Calculated properties

Au$_7$Cu (No. 69)
functional: GGA-PBEsol
enthalpy of formation: 0.00 eV atom⁻¹

ScPO$_4$ (No. 65)
functional: PET-OMAD-S (machine-learned potential)
B$_0$: 220 GPa

MgTe (No. 156)
functional: PBE0+SOC
calculated smallest direct gap: 3.702 eV
expt.: MgTe (F-43m): band gap 3.6 eV

PbSiO$_4$ (No. 65)
functional: GGA-PBEsol
B$_0$: 199 GPa

Y4AsBiSb2 (Cmmm), -3.6% biaxial strain in the (001) plane, other dimensions held
functional: r²SCAN
remark: without LO-TO splitting
maximum zone-center phonon frequency (no LO-TO splitting): 217 cm⁻¹

Al$_2$CO (No. 122), +2% [100] uniaxial strain, lateral dimensions fixed
functional: HSE
calculated VBM–CBM gap: 2.86 eV

ordered In$_{0.25}$Al$_{0.75}$Sb (No. 8)
functional: PBE0+SOC
V/N: 30.6 Å^3/atom

Hf$_2$VMo$_2$ (No. 166), uniaxial strain ε = +2.4% along [11$\bar{2}$0]
functional: GGA-PBEsol
electronic DOS in a window of about ±0.2 eV centered on the Fermi energy: 1.112 states/eV per atom
ΔE vs. the undeformed cell: 3.605 meV per atom
longitudinal stress in uniaxial tension (+) or compression (−): 2.823 GPa

CdIn$_2$SnO$_6$ (No. 146)
functional: SevenNet-0 (machine-learned potential)
remark: without LO-TO splitting
maximum zone-center phonon frequency (no LO-TO splitting): 562 cm⁻¹

W$_2$V$_2$SSe$_7$ (No. 156)
functional: rVV10
B$_0$: 48 GPa

CdZn$_2$STe$_2$ (No. 119)
functional: r²SCAN
softest optical mode frequency at q = 0 (negative if unstable): 39.35 cm⁻¹

YB$_2$ (No. 139), in the YC$_2$ lattice
functional: HSE03
calculated VBM–CBM gap: 0.00 eV
expt.: unstrained YB2 (phase not stated): band gap 0 eV (metallic, no gap)

RbSnP (No. 160)
functional: HSE
remark: without LO-TO splitting
maximum zone-center phonon frequency (no LO-TO splitting): 305 cm⁻¹

LaCuSb (No. 186), in the LaPtSb lattice
functional: GGA-PBEsol
c-axis electron-phonon resistivity at 300 K: 88.05 uOhm cm
electronic mean free path ℓ at 300 K: 1.807 nm

Al$_2$PNbO$_8$ (No. 65)
functional: GGA-PBEsol
speed of sound (shear waves, polycrystal): 5.539 km s⁻¹
Debye temperature from elastic constants: 875.4 K

AgCu$_2$SiS$_4$ (No. 121)
functional: r2SCAN+D3(BJ)
calculated VBM–CBM gap: 0.00 eV

GaAlBP$_3$ (No. 44)
functional: GGA-PBEsol
calculated smallest direct gap: 0.689 eV

Cs$_2$KRbPt$_2$C$_4$ (No. 8), under biaxial strain of -3% in the (010) plane
functional: HSE
maximum distance from Rb to its first-shell neighbors: 3.914 Å
ε$_⊥$ (normal to the (010) plane): 2.386 %

Mg$_3$Mn$_2$HgS$_6$ (No. 156)
functional: GGA-PBEsol
remark: not the ground state
enthalpy of formation: -0.87 eV atom⁻¹

delta-GaSe (No. 186), uniaxial strain ε = -1% along [11$\bar{2}$0]
functional: HSE06+D3(BJ)
calculated smallest direct gap: 1.970 eV
expt.: GaSe (P63mc): band gap 3.0 eV (film, 2 layers, 77 K, scanning tunnelling spectroscopy)

Au$_4$Al (No. 65)
functional: DFT-LDA
electronic DOS in a window of about ±0.2 eV centered on the Fermi energy: 0.294 states/eV per atom

Ru$_2$CuAl$_3$ (No. 65), at 2.5 gigapascals
functional: HSE
electronic DOS in a window of about ±0.2 eV centered on the Fermi energy: 0.204 states/eV per atom

Rb$_2$PdSe$_2$ (No. 71)
functional: GGA-PBEsol
remark: without LO-TO splitting
maximum zone-center phonon frequency (no LO-TO splitting): 234 cm⁻¹

Zn$_2$Sn$_2$AsBi$_2$Sb (No. 1)
functional: SevenNet-l3i5 (machine-learned potential)
Hill shear modulus: 10.06 GPa
modulus of elasticity (Hill average): 27.75 GPa
highest Γ-point phonon frequency of the simulation cell: 198.6 cm⁻¹
enthalpy of mixing ΔH$_{mix}$ from the C2 end members Zn$_2$Sn$_2$AsSb$_3$ and Zn$_2$Sn$_2$AsBi$_3$: 4.772 meV per atom
polycrystalline Poisson's ratio ν (Hill average): 0.379
v$_L$ (polycrystal): 2.865 km s⁻¹